Calculated properties

With PBE, we obtain for the tantalum niobium carbide TaNbC₂ [#166] ((0001) biaxial strain, ε = -1.5%) a density of states N(E) averaged over approximately EF ± 0.2 eV of 0.325 states/eV per atom and a Fermi velocity averaged over the Fermi surface of 7.804 10⁵ m/s. Calculations on the tantalum niobium selenide TaNbSe₅ [#6] with WC yield a density of states N(E) averaged over approximately EF ± 0.2 eV of 0.603 states/eV per atom. With PBEsol, we obtain for the Pt-Mg-Sn compound Pt₃Mg₃Sn₂ [#25] a density of states N(E) averaged over approximately EF ± 0.2 eV of 0.379 states/eV per atom. With r2SCAN, we obtain for the vanadium molybdenum hydride VMoH [#8] a density of states N(E) averaged over approximately EF ± 0.2 eV of 0.351 states/eV per atom and a Fermi velocity averaged over the Fermi surface of 5.746 10⁵ m/s. Calculations on Te [#221] (at p = 1 GPa) with r2SCAN yield a density of states N(E) averaged over approximately EF ± 0.2 eV of 0.535 states/eV per atom and a Fermi velocity averaged over the Fermi surface of 16.28 10⁵ m/s. With PBE, we obtain for the Ni-Fe compound NiFe [#166] a density of states N(E) averaged over approximately EF ± 0.2 eV of 0.844 states/eV per atom, a Fermi velocity averaged over the Fermi surface of 3.648 10⁵ m/s, a degree of spin polarisation around EF of -54.26 % and a highest spin magnetic moment among all atomic sites of 2.499 μB. In the lab, NiFe (alloy, Fm-3m) shows an ordered moment of 2.6 μB (for Fe, neutron diffuse scattering). Calculations on TaNiAl2 [I4/mmm] (at 1.5 GPa) with r2SCAN yield a density of states N(E) averaged over approximately EF ± 0.2 eV of 0.757 states/eV per atom and a Fermi velocity averaged over the Fermi surface of 2.839 10⁵ m/s. Calculations on the Sr-Hg-Cd-Al compound Sr₂Hg₄CdAl [#166] with WC yield a density of states N(E) averaged over approximately EF ± 0.2 eV of 0.440 states/eV per atom. With PBEsol, we obtain for Zr2Ti3N5 [C2/m] (+1% uniaxial strain along [001]) a density of states N(E) averaged over approximately EF ± 0.2 eV of 0.401 states/eV per atom, a strain energy of 1.159 meV per atom and an axial stress under uniaxial loading (tensile positive) of 3.618 GPa. With PBE, we obtain for Mo₂P₃F₃ [#65] (at p = 3 GPa) a density of states N(E) averaged over approximately EF ± 0.2 eV of 0.388 states/eV per atom. With LDA, we obtain for the Ru-Ni-Cu compound RuNi₂Cu [#65] (with the lattice vectors of CoNi₂Cu) a density of states N(E) averaged over approximately EF ± 0.2 eV of 1.235 states/eV per atom, a Fermi velocity averaged over the Fermi surface of 2.651 10⁵ m/s and a highest spin magnetic moment among all atomic sites of 0.000 μB. Calculations on CuAu [Pm-3m] with PBE yield a density of states N(E) averaged over approximately EF ± 0.2 eV of 0.277 states/eV per atom and a Fermi velocity averaged over the Fermi surface of 12.93 10⁵ m/s. Calculations on the Au-Ag-Bi compound AuAg₂Bi₂ [#64] (at p = 2 GPa) with PBEsol yield a density of states N(E) averaged over approximately EF ± 0.2 eV of 0.407 states/eV per atom. Calculations on PtNiGeSi [#31] with LDA yield a density of states N(E) averaged over approximately EF ± 0.2 eV of 0.262 states/eV per atom. With PBEsol, we obtain for Pt3Au [Pm-3m] a density of states N(E) averaged over approximately EF ± 0.2 eV of 1.039 states/eV per atom and a Fermi velocity averaged over the Fermi surface of 4.068 10⁵ m/s. With LDA, we obtain for L21 VCo₂Sn a density of states N(E) averaged over approximately EF ± 0.2 eV of 1.362 states/eV per atom, a Fermi velocity averaged over the Fermi surface of 1.442 10⁵ m/s, a degree of spin polarisation around EF of 20.76 % and a highest spin magnetic moment among all atomic sites of 0.891 μB.